1. Sb2SeTe2, sheet: DFT-PBE hole effective mass mh* harmonically averaged over directions 0.234 m₀
2. ordered Mg0.875Zn0.125O (space group P2/m, monoclinic), at p = 1.5 GPa: DFT-PBE atomic volume 10 A^3/atom
3. PtPd4RuSi3 (space group Pm, monoclinic): DFT-PBEsol DOS near EF (about ±0.2 eV) 0.394 states/eV per atom
4. CrMnTe2 (space group Imm2): DFT-r2SCAN DOS near EF (about ±0.2 eV) 0.516 states/eV per atom, spin polarization near EF 29.02 %, maximum local spin moment 4.135 Bohr magnetons
5. HfTiS2Se2 (space group C2, monoclinic): HSEsol theoretical bandgap 2.0 eV
6. Zn6SnPbO2 (space group Fm-3m, cubic): DFT-PBE atomic volume 17 A^3/atom
7. In3Ga2AlP6 (space group P3m1): PET-MAD-S 1.6 (machine-learned potential) isotropic shear modulus μ (Hill approximation) 38.42 GPa, VRH-averaged elastic modulus E 97.92 GPa, c11 125.6 GPa, c12 51.12 GPa, c13 34.77 GPa, c33 158.9 GPa
8. Sn2S3Se, sheet: DFT-PBE hole effective mass mh* harmonically averaged over directions 0.479 m₀
9. H2TeO4 (space group P212121), -2.25% biaxial strain in the (001) plane: rev-vdW-DF2 (remark: doubtful) hole effective mass mh* harmonically averaged over directions 5.414 m₀
10. Mg2ZnO3 (space group P-3m1, trigonal): revPBE+U+D4 me* 0.35 m₀
11. MgCdSn2O6 (space group R3, rhombohedral), uniaxial strain ∥ [1-100]: +2%: DFT-PBEsol mean ε_trans -0.657 %
12. sudburyite (PdSb): DFT-PBE DOS near EF (about ±0.2 eV) 0.457 states/eV per atom, average Fermi velocity 7.648 10⁵ m/s
13. TiMoC2 (space group P4/mmm): DFT-r2SCAN c13 127.2 GPa, c33 696.2 GPa, c44 195.4 GPa, Poisson's ratio (Hill) 0.213, aggregate compressional wave velocity VP 9.406 km/s, vt (polycrystal) 5.681 km/s
14. MnGeSSe (space group Pm, monoclinic): rev-vdW-DF2 theoretical bandgap 0.0 eV
15. GaInO3 (space group C2/m, monoclinic): DFT-PBEsol atomic volume 12 A^3/atom; vs observed: GaInO3 (P63/mmc): volume = 11.42 Å³/atom (diffraction)
16. InAl5P6 (space group Cm, monoclinic): rSCAN hole effective mass mh* harmonically averaged over directions 0.433 m₀
17. YSc4InN6 (space group C2/m), +0.8% biaxial strain in the (001) plane: SevenNet-0 (machine-learned potential) atomic volume 12 A^3/atom
18. antiperovskite La3AlC: DFT-PBEsol K0 60 GPa
19. Al7P6As (space group Cm, monoclinic): GFN1-xTB (tight binding) (remark: without LO-TO splitting) maximum zone-center phonon frequency (no LO-TO splitting) 403 cm^-1
20. Mo2Ti2CN3 (space group Pmm2, orthorhombic): PET-MAD-S 1.6 (machine-learned potential) formation energy -1.0 eV/atom
21. Cu15Al4 (space group P4/mmm), +4.5% biaxial strain in the (001) plane: PET-OMat-S (machine-learned potential) atomic volume 13 A^3/atom
22. B2 ZnPd: DFT-PBE atomic volume 14 A^3/atom; vs observed: ZnPd (P4/mmm): volume = 14.06 Å³/atom (diffraction)
23. AuCuP (space group P4/nmm): PET-OMat-S (machine-learned potential) frequency of the lowest Γ-point optical mode (negative values denote imaginary frequencies) -70.25 cm^-1
24. VCoSi (space group F-43m), -1% biaxial strain in the (001) plane: GW (G₀W₀@PBEsol) theoretical direct band gap 1.710 eV